Ta3Ag2 [I4/mmm]; DFT (r2SCAN); average DOS within approximately ±0.2 eV of the Fermi level 0.574 states/eV per atom
Hf<sub>4</sub>ZrSe<sub>8</sub>Te<sub>2</sub> [No. 156], at 2 GPa; r2SCAN+rVV10; dilatation ΔV/V -5.356 %
K<sub>2</sub>LiAs [No. 63]; WC; conduction-band effective mass 0.15 m_e
cesium orthovanadate (Cs<sub>3</sub>VO<sub>4</sub>) [No. 44]; DFT (r2SCAN); calculated minimum direct band gap 4.192 eV
PuNi5 [P6/mmm]; DFT-PBEsol; lattice constant a 4.804 Å; c-axis lattice parameter 3.896 Å; density 11.46 g/cc; average nearest-neighbor distance ⟨d<sub>NN</sub>⟩ 2.455 Å; shortest Pu nearest-neighbour distance 2.773 Å; maximum distance from Pu to its first-shell neighbors 3.093 Å; vs measured: a = 4.875, c = 3.97 Å (diffraction), density 10.8 g/cm³ (CaZn5 type, X-ray)
Fe<sub>2</sub>Pt<sub>2</sub>Ni<sub>3</sub> [No. 65]; DFT (r2SCAN); magnetic moment per atom 1.23 μB/atom
B20 chromium monogermanide; hybrid DFT (HSE06) (remark: doubtful: the cells may be in different spin or electronic states, so their differences needn't come from the stated change); average DOS within approximately ±0.2 eV of the Fermi level 0.555 states/eV per atom; spin polarization P close to the Fermi level -32.07 %; largest on-site spin moment 3.570 μB
Ta<sub>2</sub>TiSiC<sub>4</sub> [No. 156], ordered P3m1 structure with 10% unlike-atom pairs; DFT-PBEsol; atomic volume 12.7 Å³/atom